{"formula": "shandite Ni3Sn2S2", "xc": "r²SCAN", "net spin moment [μB/atom]": 0.00}
{"formula": "Cr1 Li1 O4", "sg": "Cmcm, No. 63", "xc": "HSE", "calculated minimum direct band gap [eV]": 2.05}
{"formula": "GeSi", "sg": "R-3m", "xc": "r²SCAN", "volume per atom [Å^3/atom]": 21.4}
{"formula": "TlNO2", "sg": "C2/c", "xc": "r²SCAN", "calculated energy gap [eV]": 2.16}
{"formula": "Li1 S8 Sc5", "sg": "C2/m, No. 12", "xc": "r²SCAN", "remark": "the crystal is unstable", "energy change ΔE on giving off solid S [eV/atom]": 1.26}
{"formula": "cadmium titanium oxide", "sg": "R3c, No. 161", "case": "gap: HSE06, wavelength: 589, thickness: 500", "xc": "r2SCAN with independent particles and HSE06's gap", "high-frequency dielectric constant ε∞ in the independent-particle approximation": 5.18}
{"formula": "Al1 Mg1 O5 P1", "sg": "P21/c, No. 14", "xc": "r²SCAN", "net spin moment [μB/atom]": 0.00}
{"formula": "B2 Re1 Ta2", "sg": "P4/mbm, No. 127", "case": "non-spin-polarized", "xc": "GGA-PBE", "density [g cm⁻³]": 15.70, "E_coh per atom [eV/atom]": 8.02, "N(EF) [per eV per atom]": 0.33}
{"formula": "Cu1 Ni3 Rh4", "sg": "P-4m2, No. 115", "xc": "GGA-PBE", "E_f [eV/atom]": 0.04}
{"formula": "C15b MgCu4Sn", "xc": "r²SCAN", "bulk modulus K [GPa]": 116}
{"formula": "Fe3 Na1 O6 Tl2", "sg": "P1, No. 1", "xc": "r²SCAN", "net spin moment [μB/atom]": 0.00}
{"formula": "As2 Cu1 Lu1", "sg": "P4/nmm, No. 129", "xc": "r²SCAN", "E_f [eV/atom]": -0.84}
{"formula": "rubidium manganese tribromide", "sg": "Pm-3m, No. 221", "xc": "r2SCAN+U+rVV10", "E_f [eV/atom]": -1.56}
{"formula": "alpha″-Fe8N", "case": "transition: Curie", "xc": "r2SCAN linear response, mean field", "linear-response mean-field estimate of the Curie point [K]": 2304}
{"formula": "Ge2 Li1 O6 Sc1", "sg": "R3, No. 146", "xc": "r²SCAN", "density [g cm⁻³]": 4.87, "E_coh per atom [eV/atom]": 5.46}
{"formula": "Pd3 Pt3 Si1 Sn2", "sg": "P-62m, No. 189", "xc": "r²SCAN", "net spin moment [μB/atom]": 0.00}
{"formula": "Pt1 Si1 Zr1", "sg": "Pnma, No. 62", "case": "compare: mixture", "xc": "RPBE against the same mixture", "ΔE_RPBE vs. competing-phase mixture [meV per atom]": -112}
{"formula": "Li4 Mg1 P2", "sg": "Pmm2, No. 25", "xc": "r²SCAN", "net spin moment [μB/atom]": 0.00}
{"formula": "Ba1 Be1 H1 P1", "sg": "P3m1, No. 156", "xc": "HSE", "calculated energy gap [eV]": 2.08}
{"formula": "sodium holmium tetrafluoride", "sg": "P4/mmm, No. 123", "xc": "r2SCAN+rVV10", "volume per atom [Å^3/atom]": 12.6}
{"formula": "Co1 Mn2 O6 Re1", "sg": "R3, No. 146", "xc": "r2SCAN+U", "maximum on-site magnetic moment [μB]": 4.10, "μ0M [T]": 0.00, "magnitude of the spin polarization at the Fermi level [%]": 0.0, "energy of the lowest non-ferromagnetic order relative to the ferromagnetic state [meV per magnetic atom]": -32}
{"formula": "Be1 Co2", "sg": "I4/mcm, No. 140", "xc": "r²SCAN", "E_f [eV/atom]": -0.07}
{"formula": "Cr1 H4 Na1", "sg": "R3, No. 146", "xc": "r²SCAN", "volume per atom [Å^3/atom]": 12.7}
{"formula": "Be5 Zn1 Zr3", "sg": "R32, No. 155", "xc": "r²SCAN", "E_f [eV/atom]": -0.20}
{"formula": "SrEuSiO4", "sg": "Cmcm", "xc": "r²SCAN", "remark": "the magnetic order is undecided", "maximum on-site magnetic moment [μB]": 6.76, "μ0M [T]": 0.78, "energy of the lowest non-ferromagnetic order relative to the ferromagnetic state [meV per magnetic atom]": 1}
{"formula": "thiospinel manganese thiochromite", "experimental value": "saturation moment per atom = 0.1757 μB (single crystal, 1.8 K, SQUID magnetometry)", "xc": "HSE", "net spin moment [μB/atom]": 1.57}
{"formula": "F5 Mn2", "sg": "C2/m, No. 12", "xc": "r2SCAN+U", "energy of the lowest non-ferromagnetic order relative to the ferromagnetic state [meV per magnetic atom]": -8.4}
{"formula": "C1 Ca1 N2 Si2", "sg": "Cc, No. 9", "xc": "r²SCAN", "E_f [eV/atom]": -1.02}
{"formula": "AgNiCl3", "sg": "R3c", "xc": "r²SCAN", "E_f [eV/atom]": -0.84}
{"formula": "Bi2 Co1 Fe1 O6", "sg": "Pmc21, No. 26", "xc": "r2SCAN+U", "E_f [eV/atom]": -1.40}
{"formula": "Ag1 Rb2 Se4 V1", "sg": "I-42m, No. 121", "xc": "HSE", "calculated minimum direct band gap [eV]": 1.84}
{"formula": "barium disulfate", "sg": "P2/c, No. 13", "xc": "r²SCAN", "density [g cm⁻³]": 3.21, "E_compound − E_competing phases [meV per atom]": 24, "E_coh per atom [eV/atom]": 4.71}